Relaxed structures from a DFT study of interstitial Fe in BeO (P63mc)

They can include metastable forms and reference structures, such as a clean host or a free molecule. Learned potentials proposed many of the starting structures, and made any amorphous part.

A periodic cell (Be112FeO112, charge +4, net moment 2 μB), relaxed in r2SCAN with forces of up to 0.11 eV/Å left:
225
Lattice="-1.3454 11.6517 -4.3705 -9.4179 6.991 4.3705 9.4179 -2.3303 8.741" pbc="T T T"
Fe -1.358 11.645 -3.639
O -1.343 8.552 -2.691
O -4.024 13.203 -2.689
O -2.61 10.923 -2.571
O -0.071 10.926 -2.534
Be -1.32 9.976 -1.982
Be -2.782 12.508 -1.979
O 0.005 3.157 -0.62
O -1.342 5.432 -0.534
O -2.683 7.762 -0.522
O -0.002 7.76 -0.522
O -4.025 10.102 -0.533
O 1.336 10.096 -0.529
O -5.379 12.434 -0.524
O -6.727 14.76 -0.537
O -1.345 10.074 -0.426
O -2.706 12.438 -0.421
Be -1.348 3.89 0.001
Be -2.678 6.207 0.008
Be 0.003 6.207 0.01
Be -4.005 8.543 0.015
Be 1.335 8.534 0.013
Be -5.366 10.896 0.012
Be 2.675 10.879 0.01
Be -6.729 13.214 0.003
Be -8.071 15.527 -0.004
Be -1.34 8.504 0.064
Be -2.699 10.862 0.073
Be 0.014 10.862 0.075
Be -4.067 13.223 0.058
Be -1.34 13.215 0.073
O -5.34 6.218 1.62
O 3.994 8.546 1.623
O -6.692 8.563 1.609
O -8.05 10.902 1.619
O -8.084 15.554 1.641
O -4.021 3.879 1.654
O -1.33 3.865 1.652
O 1.334 3.863 1.657
O -2.672 6.205 1.659
O 0.004 6.202 1.664
O 2.68 6.204 1.661
O -4.031 8.54 1.66
O -1.345 8.526 1.688
O 1.331 8.539 1.659
O -5.382 10.875 1.658
O -2.697 10.866 1.69
O 0.003 10.865 1.693
O 2.686 10.87 1.657
O -9.416 13.215 1.65
O -6.728 13.218 1.651
O -4.052 13.209 1.683
O -1.346 13.213 1.705
O -5.39 15.54 1.651
O 0.01 1.466 1.841
Be -2.688 3.123 2.206
Be 0.001 3.147 2.204
Be 2.692 3.113 2.213
Be -3.992 5.433 2.188
Be -1.335 5.438 2.193
Be 1.339 5.434 2.193
Be 4.007 5.403 2.187
Be -5.355 7.768 2.191
Be -2.686 7.759 2.205
Be -0.003 7.756 2.204
Be 2.646 7.757 2.187
Be -6.715 10.116 2.191
Be -4.04 10.091 2.208
Be -1.346 10.083 2.216
Be 1.343 10.087 2.205
Be 4.002 10.095 2.186
Be -5.398 12.426 2.197
Be -2.707 12.414 2.2
Be 0.015 12.414 2.199
Be -8.059 12.463 2.188
Be -9.406 14.748 2.205
Be -6.734 14.76 2.183
Be -4.07 14.751 2.176
Be -8.038 17.066 2.198
Be 1.442 0.827 2.402
Be 6.638 8.487 3.477
O -6.681 5.415 3.743
O 5.333 7.738 3.747
O 5.382 3.115 3.839
O -4.035 5.442 3.837
O 4.037 5.434 3.84
O -5.419 7.763 3.839
O -2.703 7.761 3.849
O 2.69 7.764 3.839
O -6.753 10.065 3.84
O 1.358 10.089 3.847
O 4.071 10.091 3.834
O -8.072 12.422 3.838
O -5.402 12.411 3.84
O -2.704 12.411 3.84
O 0.009 12.414 3.839
O -6.743 14.754 3.83
O -4.058 14.751 3.842
O 4.038 0.777 3.852
O -2.689 3.11 3.855
O 0.002 3.103 3.862
O 2.689 3.108 3.864
O -1.341 5.431 3.855
O 1.344 5.428 3.86
O -8.157 7.715 3.948
O 0 7.756 3.856
O -4.053 10.086 3.85
O -1.348 10.09 3.854
O 1.368 0.787 3.966
Be -2.747 15.512 4.222
Be -1.349 13.105 4.332
Be -5.429 15.54 4.346
Be 2.723 1.566 4.433
Be 5.377 1.569 4.372
Be -4.042 3.89 4.371
Be -1.351 3.885 4.377
Be 1.353 3.881 4.377
Be 4.043 3.886 4.374
Be -5.373 6.219 4.368
Be -2.693 6.215 4.369
Be -0.001 6.214 4.364
Be 2.695 6.214 4.361
Be 5.381 6.201 4.364
Be -4.041 8.54 4.379
Be -1.352 8.539 4.373
Be 1.345 8.541 4.371
Be 4.025 8.547 4.363
Be -6.706 8.554 4.435
Be -2.702 10.847 4.378
Be 0.007 10.849 4.375
Be -8.065 10.881 4.376
Be -5.39 10.861 4.38
Be 2.698 10.864 4.373
Be 5.364 10.889 4.414
Be -6.739 13.2 4.375
Be -4.06 13.163 4.351
Be 1.369 13.159 4.35
O 6.697 -0.761 5.99
O 5.387 1.556 6.023
O 4.046 3.888 6.025
O 6.726 3.902 6.018
O -5.405 6.215 6.013
O -2.695 6.211 6.03
O 2.689 6.211 6.038
O 5.396 6.235 6.01
O -4.047 8.537 6.025
O -1.349 8.544 6.023
O 1.352 8.545 6.021
O 4.062 8.543 6.009
O -5.399 10.858 6.029
O -2.701 10.867 6.027
O 0.003 10.871 6.023
O 2.708 10.861 6.02
O -4.057 13.167 5.996
O -1.348 13.168 5.995
O 1.367 13.168 5.993
O 2.709 1.556 6.058
O -1.347 3.882 6.06
O 1.344 3.888 6.078
O 0.004 6.207 6.07
O -6.732 8.54 6.068
Be -1.348 14.691 6.104
O -2.715 15.523 6.107
Be -0.007 3.095 6.534
Be 2.728 3.096 6.546
Be -4.051 5.436 6.541
Be -1.368 5.442 6.508
Be 1.36 5.446 6.484
Be 4.054 5.434 6.539
Be -2.697 7.779 6.541
Be -0.001 7.803 6.525
Be 2.695 7.781 6.536
Be 1.35 10.102 6.55
Be -4.221 14.652 6.476
Be 4.051 0.768 6.565
Be 6.716 0.806 6.556
Be 5.394 3.108 6.552
Be 8.062 3.146 6.558
Be 6.723 5.429 6.575
Be 5.338 7.741 6.571
Be -5.369 7.765 6.578
Be -4.045 10.089 6.561
Be -1.349 10.101 6.55
Be 4.029 10.094 6.573
Be -2.711 12.395 6.558
Be 0.018 12.399 6.557
Be 2.722 12.396 6.557
O 8.133 -1.587 8.226
O 4.059 0.761 8.208
O 6.751 0.753 8.206
O 2.714 3.097 8.21
O 5.401 3.095 8.201
O -4.056 5.44 8.192
O 4.065 5.439 8.187
O -2.698 7.779 8.193
O 0 7.792 8.199
O 2.707 7.789 8.185
O -1.347 10.117 8.2
O 1.346 10.116 8.197
O -2.679 12.458 8.205
O -0.01 12.456 8.204
O -1.341 14.831 8.239
O -0.008 3.104 8.291
O -1.357 5.435 8.267
O 1.342 5.436 8.369
Be -0.035 6.278 8.543
Be 1.389 3.825 8.567
Be 5.393 1.548 8.743
Be 4.087 3.885 8.717
Be -2.77 6.258 8.693
Be 2.813 6.284 8.691
Be -1.372 8.582 8.713
Be 1.369 8.582 8.713
Be -2.692 10.882 8.739
Be -0.001 10.881 8.738
Be -1.34 13.18 8.784
Be 1.39 5.469 10.214
O -1.366 8.577 10.361
O 1.363 3.873 10.477
Be -1.405 5.473 10.526
O -0.002 6.236 10.485
Be 2.877 3.001 10.848
Be 0.001 7.975 10.849
Be 1.442 3.852 12.187
Be 0.026 6.313 12.196

A periodic cell (Be112FeO112, net moment 2 μB), relaxed in r2SCAN:
225
Lattice="-1.3454 11.6517 -4.3705 -9.4179 6.991 4.3705 9.4179 -2.3303 8.741" pbc="T T T"
O -1.355 8.547 -2.721
O -2.709 10.878 -2.722
O -0.005 10.874 -2.722
O -4.012 13.212 -2.704
Be -1.353 10.097 -2.193
Be -2.664 12.429 -2.18
O -1.358 10.099 -0.55
O 0.008 3.11 -0.528
O -1.342 5.442 -0.527
O -2.689 7.777 -0.531
O -0.008 7.769 -0.537
O -4.042 10.094 -0.528
O 1.342 10.101 -0.543
O -2.686 12.428 -0.528
O -6.728 14.773 -0.496
O -5.345 12.425 -0.438
Be 0.042 1.554 0.003
Be -1.341 3.89 -0.001
Be -2.684 6.224 0.005
Be 0.001 6.215 0.002
Be -4.034 8.538 0.009
Be 1.342 8.54 -0.019
Be -1.347 8.552 0
Be -2.692 10.875 0.005
Be -0.016 10.885 -0.029
Be -6.729 13.219 0.042
Be -8.078 15.541 0.015
Be -5.368 10.861 0.051
Be -4.004 13.218 0.052
O -0.002 6.205 1.649
O 2.69 6.183 1.622
O 1.339 8.521 1.608
O 4.04 8.521 1.609
O -2.712 10.877 1.649
O -0.05 10.9 1.586
O 2.691 10.879 1.645
O 0.012 1.554 1.654
O -4.041 3.868 1.656
O -1.343 3.885 1.653
O 1.343 3.875 1.653
O -5.381 6.205 1.654
O -2.689 6.212 1.657
O -6.72 8.532 1.671
O -4.036 8.54 1.657
O -1.349 8.547 1.651
O -8.072 10.869 1.676
O -5.386 10.867 1.677
O -9.432 13.214 1.678
O -6.729 13.205 1.673
O -4.029 13.213 1.677
O -1.357 13.21 1.65
O -8.08 15.537 1.659
O -5.377 15.537 1.659
Be 2.689 7.737 2.12
Be 1.275 10.094 2.107
Be 4.106 10.094 2.107
Be 1.353 0.777 2.18
Be -2.681 3.123 2.188
Be 0.002 3.105 2.188
Be 2.689 3.102 2.186
Be -4.035 5.431 2.185
Be -1.344 5.436 2.188
Be 1.344 5.426 2.181
Be 4.034 5.426 2.181
Be -5.374 7.756 2.196
Be -2.69 7.765 2.191
Be -0.007 7.757 2.177
Be -6.729 10.089 2.209
Be -4.041 10.092 2.2
Be -1.366 10.105 2.182
Be -8.08 12.43 2.2
Be -5.379 12.428 2.2
Be -2.691 12.427 2.199
Be -0.009 12.43 2.171
Be -9.428 14.767 2.195
Be -6.729 14.763 2.189
Be -4.031 14.766 2.196
Be -8.074 17.091 2.184
O 2.69 7.652 3.744
O 0.975 10.013 3.654
O 4.405 10.012 3.654
O 1.343 0.782 3.817
O 4.039 0.777 3.83
O -2.69 3.104 3.845
O -0.004 3.099 3.837
O 2.688 3.1 3.833
O 5.38 3.102 3.834
O -6.727 5.433 3.836
O -4.035 5.433 3.837
O -1.348 5.428 3.839
O 1.339 5.408 3.835
O 4.04 5.407 3.837
O -0.012 7.727 3.832
O 5.392 7.726 3.835
O -8.044 7.765 3.842
O -5.373 7.759 3.841
O -2.694 7.76 3.838
O -6.731 10.095 3.848
O -4.063 10.094 3.843
O -1.443 10.102 3.837
O -8.076 12.425 3.837
O -5.382 12.424 3.838
O -2.701 12.43 3.845
O -0.02 12.44 3.83
O -6.728 14.755 3.825
O -4.034 14.76 3.835
Be 1.372 8.588 4.185
Be 4.007 8.588 4.187
Fe 2.691 10.671 4.188
Be 2.69 6.172 4.346
Be -0.099 10.883 4.346
Be 4.036 -0.773 4.367
Be 0.006 1.551 4.372
Be 2.687 1.55 4.362
Be 5.389 1.551 4.361
Be -4.033 3.89 4.386
Be -1.342 3.883 4.371
Be 1.342 3.869 4.369
Be 4.035 3.866 4.371
Be -8.07 6.212 4.37
Be -5.381 6.208 4.372
Be -2.689 6.211 4.367
Be 0.003 6.204 4.364
Be 5.376 6.202 4.367
Be -6.712 8.539 4.376
Be -4.035 8.54 4.372
Be -1.345 8.545 4.356
Be 6.725 8.545 4.356
Be -8.074 10.874 4.377
Be -5.393 10.871 4.378
Be -2.735 10.875 4.377
Be -6.729 13.196 4.359
Be -4.04 13.207 4.372
Be -1.353 13.213 4.369
Be -5.381 15.532 4.351
Be 2.689 9.366 5.601
O 2.672 1.559 5.997
O 5.403 1.561 5.996
O -1.344 3.886 6.019
O 1.337 3.878 6.022
O 4.037 3.871 6.026
O 6.726 3.89 6.024
O -5.38 6.211 6.019
O -2.686 6.214 6.017
O 0.011 6.219 6.023
O 2.691 6.185 6.033
O 5.37 6.217 6.029
O -6.719 8.54 6.022
O -4.032 8.542 6.019
O -1.329 8.549 6.018
O -5.386 10.866 6.024
O -2.706 10.875 6.03
O -0.027 10.883 6.037
O -4.039 13.198 6.02
O -1.354 13.207 6.024
O 1.349 13.188 6.027
O -2.691 15.539 6.022
O 1.4 8.562 6.1
O 3.979 8.559 6.101
O 2.69 10.811 6.317
Be 4.037 0.816 6.545
Be 6.736 0.78 6.542
Be -1.342 5.436 6.549
Be -2.686 7.769 6.544
Be -0.005 3.104 6.558
Be 2.683 3.1 6.559
Be 5.388 3.102 6.561
Be 8.064 3.109 6.57
Be -4.034 5.44 6.556
Be 1.335 5.413 6.561
Be 4.045 5.409 6.563
Be 6.725 5.437 6.56
Be -5.377 7.764 6.555
Be -0.012 7.758 6.562
Be 5.392 7.756 6.566
Be -4.045 10.094 6.559
Be -1.374 10.1 6.563
Be -2.699 12.427 6.561
Be -0.013 12.446 6.559
Be 2.691 12.436 6.588
Be -4.033 14.749 6.55
Be -1.35 14.76 6.559
Be 2.69 7.619 6.691
Be 1.216 10.183 6.728
Be 4.163 10.181 6.728
O 4.035 0.994 8.125
O 8.169 -1.55 8.206
O 6.745 0.788 8.199
O -0.009 3.112 8.209
O 2.667 3.142 8.21
O 5.405 3.143 8.21
O -4.033 5.441 8.2
O -1.334 5.436 8.191
O 1.344 5.441 8.213
O 4.037 5.437 8.214
O -2.681 7.776 8.183
O 0.001 7.768 8.21
O -1.353 10.099 8.216
O -2.692 12.419 8.212
O -0.003 12.428 8.215
O -1.342 14.753 8.208
O 2.689 7.746 8.269
O 1.304 10.097 8.303
Be 6.824 -0.769 8.716
Be 2.694 1.573 8.723
Be 5.377 1.574 8.723
Be -1.348 3.888 8.741
Be 1.335 3.887 8.746
Be 4.037 3.878 8.74
Be -2.673 6.225 8.711
Be 0.001 6.211 8.745
Be -1.349 8.546 8.745
Be -2.701 10.872 8.745
Be -1.353 13.206 8.741
Be 2.693 6.182 8.783
Be 1.328 8.532 8.791
Be -0.036 10.89 8.794
O -2.643 6.241 10.325
O 1.344 3.88 10.399
O 0.018 6.216 10.389
O -1.332 8.554 10.392
Be 2.691 3.099 10.925
Be -1.328 5.445 10.922
Be 1.352 5.431 10.938
Be 0 7.764 10.939

A periodic cell (Be112FeO112, charge -4), relaxed in r2SCAN with forces of up to 0.17 eV/Å left:
225
Lattice="-1.3454 11.6517 -4.3705 -9.4179 6.991 4.3705 9.4179 -2.3303 8.741" pbc="T T T"
O -0.049 10.917 -2.839
O -1.342 8.561 -2.725
O -2.703 10.882 -2.72
O -3.997 13.224 -2.658
Be -1.355 10.113 -2.21
Be -2.68 12.441 -2.17
O 0.964 9.879 -0.92
O -6.715 14.759 -0.559
O 0.01 3.114 -0.536
O -1.349 5.422 -0.526
O -0.062 7.691 -0.54
O -2.697 7.77 -0.526
O -4.047 10.096 -0.516
O -1.442 10.088 -0.54
O -5.364 12.421 -0.516
O -2.68 12.428 -0.52
Be 1.291 8.526 -0.215
Be -0.042 10.842 -0.225
Be -8.062 15.518 -0.063
Be 0.002 1.563 -0.006
Be -1.348 3.873 0.008
Be -2.686 6.215 0.004
Be -0.006 6.19 0.008
Be -4.036 8.546 -0.002
Be -1.35 8.545 0.011
Be -5.38 10.883 0.003
Be -2.711 10.883 0.017
Be -6.716 13.203 -0.032
Be -4.023 13.203 0.005
Fe 1.689 10.301 0.771
O -8.066 15.483 1.535
O 0.002 1.575 1.634
O 1.344 3.904 1.635
O -5.378 6.217 1.645
O -4.039 8.546 1.644
O -6.715 8.551 1.642
O -6.718 13.189 1.627
O -4.023 13.19 1.643
O -5.368 15.506 1.574
O -3.989 3.903 1.702
O -1.325 3.89 1.657
O -2.681 6.221 1.652
O -0.008 6.202 1.658
O 2.689 6.238 1.655
O -1.361 8.54 1.666
O 3.996 8.585 1.653
O -8.066 10.879 1.659
O -5.382 10.878 1.653
O -2.709 10.872 1.664
O -9.415 13.205 1.653
O -1.323 13.192 1.659
Be 3.867 10.292 1.756
O 1.286 8.511 1.872
O -0.057 10.843 1.881
Be -8.095 17.079 2
Be 1.355 0.803 2.127
Be -6.707 14.754 2.123
Be -2.667 3.109 2.204
Be 0.02 3.116 2.189
Be 2.7 3.123 2.227
Be -4.025 5.433 2.181
Be -1.337 5.427 2.186
Be 1.357 5.451 2.198
Be 4.038 5.461 2.187
Be -0.027 7.738 2.236
Be -5.38 7.769 2.166
Be -2.69 7.769 2.176
Be 2.688 7.82 2.245
Be -6.723 10.11 2.178
Be -4.045 10.109 2.183
Be -1.384 10.093 2.24
Be -8.062 12.436 2.184
Be -5.371 12.442 2.182
Be -2.676 12.433 2.199
Be 0.044 12.401 2.248
Be -9.417 14.76 2.161
Be -4.021 14.761 2.225
O 2.545 10.79 2.477
Be 1.144 9.983 2.633
O 4.117 0.985 3.563
O 1.302 0.747 3.746
O -6.783 14.735 3.745
O -2.667 3.104 3.841
O 0.015 3.104 3.834
O 5.413 3.147 3.842
O 2.697 3.262 3.782
O -4.027 5.448 3.814
O -1.341 5.42 3.823
O -6.733 5.452 3.806
O 1.335 5.468 3.847
O 4.055 5.474 3.839
O -8.069 7.791 3.792
O -5.379 7.784 3.799
O -2.693 7.772 3.806
O 5.383 7.777 3.837
O -6.724 10.118 3.814
O -4.054 10.112 3.818
O -8.067 12.429 3.834
O -5.383 12.44 3.828
O -2.676 12.405 3.846
O -3.906 14.688 3.781
O -0.046 7.725 3.901
O 2.69 7.769 3.911
O -1.41 10.079 3.904
O 0.001 12.43 3.91
O 4.108 10.076 4.097
Be 2.73 10.892 4.135
O 1.182 10.002 4.163
Be 4.522 -0.494 4.302
Be -4.026 3.868 4.333
Be -8.095 6.238 4.307
Be -5.379 6.223 4.32
Be -2.67 6.223 4.335
Be -6.734 8.568 4.332
Be -4.022 8.562 4.333
Be -2.723 15.542 4.343
Be 5.395 1.476 4.405
Be 0.046 1.55 4.373
Be -1.326 3.873 4.378
Be 1.395 3.872 4.359
Be 4.026 3.863 4.35
Be -0.008 6.191 4.398
Be 2.703 6.214 4.384
Be 5.38 6.239 4.364
Be -1.358 8.537 4.406
Be 4.047 8.573 4.414
Be 6.71 8.555 4.36
Be -8.066 10.888 4.372
Be -5.383 10.899 4.373
Be -2.717 10.882 4.396
Be 5.383 10.866 4.408
Be -6.708 13.247 4.367
Be -1.344 13.216 4.376
Be -4.028 13.256 4.357
Be 2.81 0.775 4.479
Be 1.32 8.475 4.5
Be -0.074 10.885 4.495
Be -6 16.029 4.475
O -5.381 6.22 5.927
O -2.641 6.244 5.936
O -6.745 8.576 5.938
O -3.988 8.576 5.935
O 2.707 1.503 6.026
O -1.323 3.889 6.008
O 1.363 3.87 6.022
O 4.049 3.886 6.028
O 6.747 3.916 6.041
O 0.011 6.198 6.044
O 2.7 6.196 6.044
O 5.39 6.218 6.033
O -1.327 8.558 6.041
O -5.371 10.892 6.005
O -2.703 10.893 6.043
O -4.044 13.228 6.021
O -1.366 13.22 6.029
O -2.692 15.549 6.016
Be 4.117 0.539 6.134
O 5.45 1.638 6.082
O 1.345 8.489 6.122
O 4.039 8.507 6.092
O -0.049 10.9 6.114
O 2.678 10.859 6.138
O 1.313 13.226 6.075
Be -3.988 5.424 6.42
Be -5.37 7.819 6.423
Be 2.724 3.038 6.51
Be -2.677 7.777 6.538
Be 4.026 10.106 6.526
Be 2.697 12.406 6.505
Be -4.085 14.825 6.508
Be -1.37 14.771 6.532
Be 6.725 0.773 6.585
Be 0.02 3.1 6.557
Be 5.386 3.119 6.583
Be 8.073 3.109 6.562
Be -1.347 5.435 6.58
Be 1.357 5.411 6.561
Be 4.042 5.42 6.551
Be 6.733 5.449 6.561
Be -0.004 7.747 6.6
Be 2.703 7.747 6.596
Be 5.379 7.769 6.573
Be -4.041 10.102 6.579
Be -1.367 10.109 6.602
Be 1.355 10.103 6.564
Be -0.021 12.449 6.579
Be -2.714 12.453 6.561
O -3.82 5.406 7.93
O 8.107 -1.554 8.23
O 6.746 0.781 8.245
O 0.038 3.106 8.204
O 2.701 3.109 8.206
O 5.399 3.136 8.237
O -1.299 5.447 8.208
O 1.365 5.438 8.212
O 4.043 5.439 8.211
O -2.619 7.814 8.162
O 0.012 7.768 8.237
O 2.696 7.762 8.242
O -1.346 10.112 8.24
O 1.336 10.094 8.237
O -2.687 12.45 8.215
O -0.018 12.436 8.213
O -1.357 14.764 8.179
O 4.056 0.845 8.463
Be 1.361 3.874 8.723
Be 4.038 3.87 8.73
Be -0.003 6.204 8.749
Be 2.697 6.209 8.74
Be -0.001 10.878 8.746
Be -1.35 13.221 8.733
Be 2.723 1.548 8.775
Be 5.38 1.552 8.773
Be -2.769 6.276 8.779
Be 1.346 8.547 8.752
Be -1.336 8.553 8.758
Be -2.703 10.888 8.758
O 1.346 3.893 10.383
O 0.029 6.221 10.396
O -1.321 8.56 10.407
O -2.586 6.232 10.451
Be 2.684 3.11 10.914
Be -1.336 5.436 10.947
Be 1.35 5.446 10.902
Be 0.002 7.769 10.927

A periodic cell (Be112FeO112, charge -3, net moment 1 μB), relaxed in r2SCAN:
225
Lattice="-1.3454 11.6517 -4.3705 -9.4179 6.991 4.3705 9.4179 -2.3303 8.741" pbc="T T T"
Fe -1.617 10.929 -2.89
O -1.246 8.149 -2.685
O -4.129 13.398 -2.723
Be -2.754 12.466 -2.182
Be -1.53 9.451 -1.837
Be -2.463 10.857 -0.713
O 0.002 3.131 -0.562
O -4.033 10.094 -0.555
O -1.339 5.433 -0.532
O -2.682 7.717 -0.481
O 0.057 7.688 -0.49
O 1.387 10.081 -0.533
O -5.383 12.442 -0.545
O -2.724 12.521 -0.504
O -6.72 14.764 -0.53
O -1.184 9.899 -0.293
Be -5.328 10.871 -0.067
Be -0.016 1.526 -0.009
Be -1.346 3.882 -0.003
Be -2.698 6.193 0.014
Be 0.027 6.169 0.018
Be 1.359 8.531 0.009
Be -4.006 8.592 -0.006
Be 0.033 10.838 0.03
Be -6.714 13.196 -0.017
Be -4.047 13.209 0.006
Be -1.367 13.201 -0.001
Be -8.073 15.535 -0.003
Be -1.308 8.424 0.153
O -9.137 17.987 1.532
O 0.012 1.711 1.599
O -5.383 6.24 1.639
O 2.696 6.223 1.642
O -6.707 8.549 1.627
O 4.02 8.556 1.621
O -8.049 10.842 1.641
O -5.367 10.875 1.639
O 2.686 10.876 1.649
O -6.71 13.192 1.647
O -4.076 3.948 1.651
O -1.355 3.941 1.653
O 1.36 3.922 1.651
O -2.699 6.214 1.671
O 0.011 6.206 1.672
O -4.027 8.546 1.664
O 1.34 8.546 1.662
O 0.028 10.882 1.695
O -9.353 13.088 1.651
O -4.042 13.213 1.666
O -1.341 13.212 1.662
O -8.048 15.509 1.656
O -5.372 15.535 1.656
O -1.338 8.48 1.755
O -2.67 10.873 1.801
Be 1.263 0.758 2.211
Be 2.687 3.115 2.184
Be -2.724 3.186 2.198
Be -0.005 3.163 2.181
Be 1.359 5.445 2.191
Be 4.035 5.439 2.178
Be -4.054 5.464 2.19
Be -1.349 5.455 2.197
Be -5.374 7.786 2.18
Be -2.707 7.763 2.218
Be 0.014 7.752 2.231
Be 2.689 7.774 2.19
Be -6.695 10.092 2.167
Be -3.992 10.123 2.16
Be -1.363 10.107 2.18
Be 1.345 10.099 2.206
Be 4.033 10.104 2.185
Be -8.029 12.372 2.182
Be -5.364 12.412 2.171
Be -2.686 12.389 2.168
Be -0.006 12.425 2.19
Be -9.323 14.614 2.216
Be -6.709 14.747 2.18
Be -4.032 14.748 2.185
Be -8.041 17.093 2.173
O 5.298 7.716 3.719
O 4.028 0.775 3.837
O -0.001 3.135 3.843
O 2.68 3.107 3.841
O 5.37 3.106 3.833
O -6.679 5.425 3.794
O 1.338 5.439 3.84
O 4.013 5.421 3.816
O -4.032 5.452 3.84
O -1.348 5.45 3.849
O -8.05 7.81 3.766
O -5.383 7.772 3.838
O 2.65 7.756 3.81
O -6.717 10.102 3.827
O 4.024 10.127 3.812
O -8.045 12.404 3.838
O -5.373 12.422 3.831
O -0.001 12.432 3.844
O -6.71 14.746 3.832
O -4.033 14.761 3.834
O 1.344 0.77 3.871
O -2.701 3.152 3.854
O -2.706 7.766 3.865
O -0.005 7.757 3.864
O -4.047 10.091 3.863
O -1.33 10.087 3.876
O 1.345 10.096 3.852
O -2.686 12.444 3.856
Be 5.372 6.215 4.345
Be -8.027 6.253 4.315
Be 6.511 8.65 4.276
Be 4.041 -0.78 4.368
Be 2.674 1.549 4.371
Be 5.367 1.555 4.366
Be -4.039 3.896 4.374
Be -1.35 3.888 4.375
Be 1.339 3.886 4.371
Be 4.023 3.886 4.37
Be -5.378 6.219 4.374
Be -2.694 6.219 4.381
Be -0.002 6.213 4.382
Be 2.686 6.225 4.366
Be -1.352 8.548 4.383
Be 1.341 8.541 4.395
Be -6.735 8.553 4.38
Be -4.05 8.553 4.381
Be 4.011 8.565 4.435
Be -8.067 10.859 4.368
Be -5.378 10.87 4.368
Be -2.69 10.875 4.351
Be -0.003 10.874 4.383
Be 2.687 10.881 4.385
Be -6.712 13.195 4.365
Be -4.027 13.196 4.359
Be -1.349 13.204 4.372
Be -5.38 15.537 4.361
O 5.936 8.915 5.692
O 6.708 -0.764 5.982
O 5.361 1.538 6.013
O 2.686 1.556 6.027
O 6.698 3.805 6.023
O -1.345 3.883 6.028
O 1.337 3.882 6.023
O 4.015 3.871 6.018
O 5.34 6.125 5.962
O -5.319 6.215 6.02
O -2.681 6.212 6.027
O -0.016 6.206 6.028
O 2.658 6.211 6.011
O -4.045 8.548 6.032
O -1.381 8.543 6.034
O 1.229 8.547 6.029
O -6.713 8.595 6.025
O 3.69 8.664 5.955
O -5.382 10.886 6.021
O -2.698 10.878 6.027
O -0.021 10.886 6.032
O 2.632 10.944 6.018
O -4.041 13.194 5.995
O -1.349 13.205 6.008
O 1.326 13.227 6.013
O -2.696 15.541 5.997
Be 1.341 5.438 6.549
Be 4.02 5.459 6.542
Be 5.902 7.596 6.539
Be -5.406 7.774 6.549
Be 1.334 10.104 6.547
Be 4.014 10.097 6.515
Be -4.061 14.747 6.511
Be -1.335 14.759 6.55
Be 4.024 0.772 6.556
Be 6.717 0.777 6.552
Be -0.002 3.097 6.554
Be 2.685 3.106 6.552
Be 5.359 3.088 6.551
Be 8.077 3.084 6.553
Be -4.022 5.437 6.555
Be -1.347 5.431 6.557
Be 6.699 5.383 6.56
Be -2.711 7.771 6.556
Be -0.044 7.769 6.561
Be 2.622 7.791 6.552
Be -4.043 10.105 6.552
Be -1.358 10.105 6.558
Be -2.687 12.435 6.56
Be -0.01 12.439 6.572
Be 2.673 12.454 6.556
O 8.032 -1.452 8.082
O -1.268 14.721 8.132
O 4.025 0.788 8.202
O 6.709 0.819 8.189
O 0.002 3.112 8.203
O 2.689 3.114 8.2
O 5.367 3.11 8.203
O -4.028 5.437 8.199
O -1.347 5.439 8.2
O 1.344 5.441 8.193
O 4.039 5.444 8.194
O -2.702 7.772 8.202
O -0.016 7.769 8.207
O 2.673 7.762 8.205
O -1.348 10.096 8.212
O 1.353 10.088 8.199
O -2.688 12.425 8.202
O 0.021 12.411 8.21
Be 2.683 1.56 8.742
Be 5.367 1.568 8.744
Be -1.344 3.883 8.735
Be 1.348 3.892 8.729
Be 4.037 3.907 8.731
Be -2.697 6.22 8.729
Be 0.004 6.22 8.725
Be 2.707 6.228 8.722
Be -1.353 8.546 8.742
Be 1.356 8.537 8.733
Be -2.696 10.879 8.748
Be 0.015 10.863 8.743
Be 6.706 -0.746 8.764
Be -1.346 13.239 8.817
O 1.354 3.9 10.36
O 0.01 6.221 10.35
O -1.349 8.524 10.384
Be 2.694 3.119 10.91
Be -1.352 5.467 10.874
Be 1.357 5.455 10.895
Be 0.008 7.762 10.919
